Simulation summary

rhombohedral lanthanum aluminum oxide (space group R-3c, No. 167) / PBE / hole effective mass (harmonic mean over directions): 1.636 m_e
orthorhombic intermetallic Co3Pt2Cu3Al8 (space group Pmm2, No. 25) / LDA / D(E) averaged from about 0.4 eV below to about 0.4 eV above EF: 0.420 states/eV per atom
Bi2InSbSe6, sheet / HSE06@PBE (remark: doubtful) / ionisation energy: 5.78 eV
tetragonal SrCu2B2O6 (space group I4/mcm, No. 140), biaxial ε∥ = +2%, (100) plane / RPBE+U (remark: not the ground state; doubtful) / magnetic moment per atom: 0.18 Bohr magnetons per atom
monoclinic ordered Li0.25Na1.75O (space group C2/m, No. 12) / PBEsol / average distance from the Na site to its 2 nearest neighbors: 2.298 angstrom
orthorhombic FeVO3F (space group Cmc2_1, No. 36) / PBE+U / length of lattice vector a: 6.301 angstrom / cell parameter along the b axis: 7.034 angstrom / unit-cell edge length c: 6.038 angstrom
orthorhombic tungsten rhenium oxide (WRe3O12) (space group Pmm2, No. 25), under uniaxial strain of +0.8% in the [100] direction / r²SCAN (remark: doubtful) / D(E) averaged from about 0.4 eV below to about 0.4 eV above EF: 0.309 states/eV per atom
monoclinic Ga3PAs2 (space group Cm, No. 8) / WC (remark: doubtful: it includes the strain energy of another functional's geometry) / energy per atom referenced to the Imm2 atomic arrangement: 6.556 meV atom⁻¹
monoclinic intermetallic Ni3Al4 (space group Cm, No. 8) / MACE-MPA-0 (machine-learned potential) / compression modulus: 110 GPa
tetrataenite (NiFe), under uniaxial strain of +0.75% in the [001] direction / EAM (force field) / total energy per atom referenced to zero strain: 0.202 meV atom⁻¹ / σ (uniaxial, tension positive): 0.856 GPa
MgZnO2 (space group P4/mmm), -1.5% uniaxial strain along [100] / HSE06@PBE / calculated lowest direct bandgap: 4.572 eV [measured: MgZnO2 (alloy, P63mc): band gap 4.5 eV (film)]
monoclinic Sn2Ge2Se3Te (space group Pm, No. 6), +2.25% shear, axes [010] and [001] / rev-vdW-DF2 / total energy per atom referenced to zero strain: 0.609 meV atom⁻¹ / shearing stress: 0.326 GPa
tetragonal strontium iron gold germanide (SrFe2AuGe) (space group P4/nmm, No. 129) / PBE / ΔEf: -0.09 eV atom⁻¹
rhombohedral ordered ZnS0.6Se0.4 (space group R3m, No. 160), +1.5% shear, axes [11-20] and [1-100] / PBEsol / effective mass of electrons: 0.14 m_e
half-Heusler TaFeSb / PBEsol0 / calculated lowest direct bandgap: 3.101 eV
rhombohedral calcium lanthanum ruthenium oxide (Ca2LaRuO6) (space group R-3, No. 148) / PBEsol (remark: not the ground state) / effective mass of electrons: 0.85 m_e
trigonal scandium lutetium aluminum oxide (ScLuAl2O6) (space group P-3m1, No. 164) / PBE / mean atomic volume: 11.1 Å3/atom
orthorhombic ordered In0.4Al0.6P (space group Imm2, No. 44) / SCAN / calculated Eg: 1.56 eV
monoclinic cadmium manganese selenide (CdMnSe2) (space group Pm, No. 6), biaxial ε∥ = +3%, (100) plane / AM05 / calculated Eg: 0.81 eV
trigonal Sn2SSe2Te (space group P3m1, No. 156), lattice parameters set to Mo2SSe2Te values / LDA / D(E) averaged from about 0.2 eV below to about 0.2 eV above EF: 0.507 states/eV per atom
AuGaSn (space group I4mm) / PET-OMat-S (machine-learned potential) (remark: without LO-TO splitting) / highest phonon wavenumber at q = 0 (without LO–TO splitting): 128 1/cm
hexagonal indium gallium aluminum oxide (In2GaAlO6) (space group P-6m2, No. 187), (11-20)-plane biaxial strain: +2%, cell clamped out of plane / rSCAN / effective mass of electrons: 0.24 m_e
body-centered tetragonal zinc monoxide, biaxial ε∥ = +1%, (001) plane / HSE06@PBE / calculated lowest direct bandgap: 2.422 eV [measured: unstrained ZnO (wurtzite, P63mc): band gap 3.37 eV]
tetragonal cobalt nickel silicide (CoNi4Si10) (space group I4/mmm, No. 139) / PBEsol / length of lattice vector a: 3.803 angstrom / unit-cell edge length c: 26.68 angstrom / density: 4.945 g/cm3 / mean NN distance: 2.310 angstrom / minimum first-shell coordination distance d_min of Si: 2.305 angstrom / longest Si bond length in the first coordination shell: 2.689 angstrom